HSE06@PBE predicts that chalcopyrite MgSiP2 (space group I-42d) has a computed energy band gap of 2.03 eV. As measured, it has a band gap of 2.03 eV (chalcopyrite).
r²SCAN predicts that Ga₂PAs (space group No. 115) has a computed energy band gap of 1.59 eV. In experiments on Ga2PAs (alloy, F-43m), the band gap is 2.0 eV (300 K).
MACE-MPA-0+D3(BJ) (machine-learned potential) gives PtRuGeSi (space group No. 4) (-1.5% biaxial strain in the (010) plane) an E_strained − E_unstrained of 4.492 meV atom⁻¹ and a mean biaxial stress (tension positive) of -3.498 GPa.
SCAN predicts that NiPtFe₆ (space group No. 123) (+1.5% uniaxial strain along [110], other dimensions held) has an electronic density of states near the Fermi level (within about 0.2 eV) of 0.616 states/eV per atom, a spin polarization near E_F of -60.80 % and a maximum site-projected spin moment of 2.976 Bohr magnetons.
GGA-PBEsol predicts that AlV (space group P-6m2) has an electronic density of states near the Fermi level (within about 0.2 eV) of 0.683 states/eV per atom.
SevenNet-l3i5 (machine-learned potential) gives NiSe (space group P63mc) (remark: doubtful: it includes the strain energy of another functional's geometry) an enthalpy of formation of -0.31 eV atom⁻¹. When NiSe (phase not stated) is measured, the formation enthalpy is -14.7 kcal/mol, or -0.319 eV/atom (precipitated).
GGA-PBEsol gives cubic TiBaO₃ (remark: doubtful) a harmonic mean of the directional hole effective masses of 1.101 m_e.
GGA-PBEsol gives SnCO₄ (space group No. 9) a cell volume per atom of 11.9 Å^3/atom.
r²SCAN gives Cd₄SSe₂Te (space group No. 6) an electron effective mass of 0.11 m_e.
LAK predicts that cubic SrTiO3 (space group Pm-3m) (-1.5% uniaxial strain along [001], other dimensions held) has an E_strained − E_unstrained of 3.715 meV atom⁻¹ and a uniaxial stress (+ tensile, − compressive) of -5.554 GPa.
GGA-PBEsol gives FeAu2Cu (space group C2/m) (at 3 GPa) a magnetization M of 0.74 μ_B/atom.
PET-OMAD-S (machine-learned potential) gives SnSi7 (space group P-43m) (-0.5% biaxial strain in the (001) plane) a minimum optical phonon frequency ω_min at the Γ point (imaginary modes negative) of 80.76 1/cm.
GGA-PBEsol gives SiPd (space group No. 119) a cell volume per atom of 15.2 Å^3/atom. In experiments on SiPd (Pnma), the volume is 14.51 Å³/atom (diffraction).
SCAN gives In3NPAs (space group P3m1) a computed energy band gap of 0.00 eV.
PET-OMat-S (machine-learned potential) gives Sn₂AuNi₅ (space group No. 38) (-4.5% uniaxial strain along [010]) an E_strained − E_unstrained of 14.76 meV atom⁻¹ and a uniaxial stress (+ tensile, − compressive) of -8.192 GPa.
GGA-PBEsol gives L11 PtCo (no spin) an electronic density of states near the Fermi level (within about 0.4 eV) of 2.141 states/eV per atom and an energy relative to the ferromagnetically initialized state of 318.5 meV per Co atom.
GGA-PBEsol predicts that GaPO₄ (space group No. 82) (+2.4% uniaxial strain along [110]) has an E_strained − E_unstrained of 0.612 meV atom⁻¹ and a uniaxial stress (+ tensile, − compressive) of 0.806 GPa.
GGA-PBE gives zinc-blende InP a cell volume per atom of 26.3 Å^3/atom. Experimentally, it has a volume of 25.27 Å³/atom (diffraction).
MS2 predicts that fluorite-type In₂Au has a cell volume per atom of 22.9 Å^3/atom. In experiments on it, the volume is 22.91 Å³/atom (diffraction).
GGA-PBEsol predicts that FeCuS₂O₈ (space group No. 12) has a magnetization M of 0.38 μ_B/atom.
GGA-PBEsol gives SnMgO₃ (space group No. 99) (remark: doubtful) a harmonic mean of the directional hole effective masses of 2.219 m_e.
PBE+D3 gives Ca₄SbAs (space group No. 107) a G_Hill of 29.39 GPa, a Hill-averaged Young's modulus of 69.79 GPa, a C11 of 69.09 GPa, a C12 of 16.03 GPa, a C13 of 16.84 GPa and a C33 of 102.3 GPa.
GGA-PBEsol predicts that GeSiO₄ (space group No. 65) (-3% biaxial strain in the (001) plane) (remark: without LO-TO splitting) has a highest Γ-point phonon frequency of 936 1/cm.
CHGNet 0.3.0+D3(BJ) (machine-learned potential) gives beta-Si₃N₄ (space group No. 176) (+0.5% uniaxial strain along [0001]) an E_strained − E_unstrained of 0.288 meV atom⁻¹ and a uniaxial stress (+ tensile, − compressive) of 1.817 GPa.